DFT results

1. Ge2Sb2S5 (space group Cm, monoclinic): PBE mean distance from the S site to its first shell of neighbours 2.801 Å
2. Ge2Si4C (space group Cm, monoclinic), -2% (010) biaxial strain: r2SCAN density of states within about 0.4 eV of the Fermi level 0.056 states/eV per atom
3. Mn3Pd9B5 (space group P-62m, hexagonal): PBE volume 12.6 Å³/atom
4. LiScN2I2 (space group P21/c): PBEsol density 3.416 g/cm³, mean distance to the nearest neighbour 2.113 Å, lattice constant a 5.190 Å, lattice constant b 7.802 Å, lattice constant c 8.020 Å, β of the conventional cell 92.35 °
5. VSi3C4 (space group P3m1, trigonal): PBE (remark: doubtful: it includes the strain energy of another functional's geometry) formation energy -0.12 eV/atom
6. TiCrTe2 (space group P-3m1): r2SCAN density of states within about 0.2 eV of the Fermi level 0.804 states/eV per atom, mean Fermi velocity 2.632 10⁵ m/s, spin polarisation near the Fermi level 41.27 %, largest spin moment on one atom 3.508 μB
7. Ni2GaSb (space group Pmn21): PBEsol volume 14.7 Å³/atom
8. GeSnS2Se2, isolated sheet, under an in-plane biaxial strain of -1.2%: PBEsol lowest optical phonon at the zone centre (negative if imaginary) 76.23 cm⁻¹
9. aluminum orthotantalate (AlTaO4) (space group Cmc2_1, orthorhombic): HSE03 calculated smallest direct gap 4.662 eV
10. Ru4SiPb (space group P-6m2, hexagonal): SevenNet-l3i5 (machine-learned potential) (remark: without LO-TO splitting) highest zone-center phonon 220 cm-1
11. YInAlN3 (space group Imm2), at 8 GPa: PBEsol calculated smallest direct gap 1.631 eV
12. TaMo6 (space group Fmmm): PBE density of states within about 0.2 eV of the Fermi level 0.530 states/eV per atom
13. rock-salt YSe (space group Fm-3m): PBEsol bulk modulus 88 GPa [measured: bulk modulus = 82 GPa (powder, high-pressure energy-dispersive XRD)]
14. MgCdHgS3 (space group P3m1, trigonal): PET-MAD-S 1.6 (machine-learned potential) (remark: without LO-TO splitting) highest zone-center phonon 358 cm-1
15. Ge2V2Te5 (space group P3m1): PBEsol (remark: doubtful: it includes the strain energy of another functional's geometry) energy relative to the P-3m1 order with 29% unlike pairs -10.20 meV/atom
16. Cd6Se5Te (space group R3, rhombohedral), uniaxial strain ε = +3% along [0001]: PET-OMAD-S (machine-learned potential) volume 29.4 Å³/atom
17. InGaN2 (space group Pmc2_1, orthorhombic): GFN1-xTB (tight binding) volume 14.9 Å³/atom
18. MoSi2-type Cr2Al: PBEsol density 5.939 g/cm³, mean distance to the nearest neighbour 2.434 Å, lattice constant a 2.923 Å, lattice constant c 8.575 Å, mean distance from the Al site to its 14 nearest neighbours 2.709 Å [measured: density = 5.633 g/cm³ (X-ray), a = 3.001, c = 8.637 Å (MoSi2 type)]
19. germanium(IV) oxide (GeO2) (space group I4_1/amd, tetragonal): PBE (remark: doubtful: it includes the strain energy of another functional's geometry) formation energy -1.54 eV/atom [measured: GeO2 (phase not stated): formation enthalpy = -536.8 kJ/mol (298 K)]
20. LiCuS (space group F-43m, cubic), under 4 GPa pressure: PBEsol (remark: doubtful) static dielectric constant 10.3
21. Ta4Pt3Ni9 (space group P-6m2, hexagonal): PBE formation energy -0.36 eV/atom
22. Ruddlesden–Popper Li2La2Ti3O10, under 4 GPa pressure: PBEsol change in volume -3.283 %
23. vacancy-ordered double perovskite cesium hexachloropalladate (space group Fm-3m, cubic), constrained to the Cs2PdBr6 lattice: PBEsol lowest optical phonon at the zone centre (negative if imaginary) 37.93 cm⁻¹
24. PtCu (space group P3m1), +2.25% biaxial strain in the (0001) plane: CHGNet 0.3.0 (machine-learned potential) energy relative to the unstrained cell 9.616 meV/atom, mean in-plane stress, positive in tension 4.574 GPa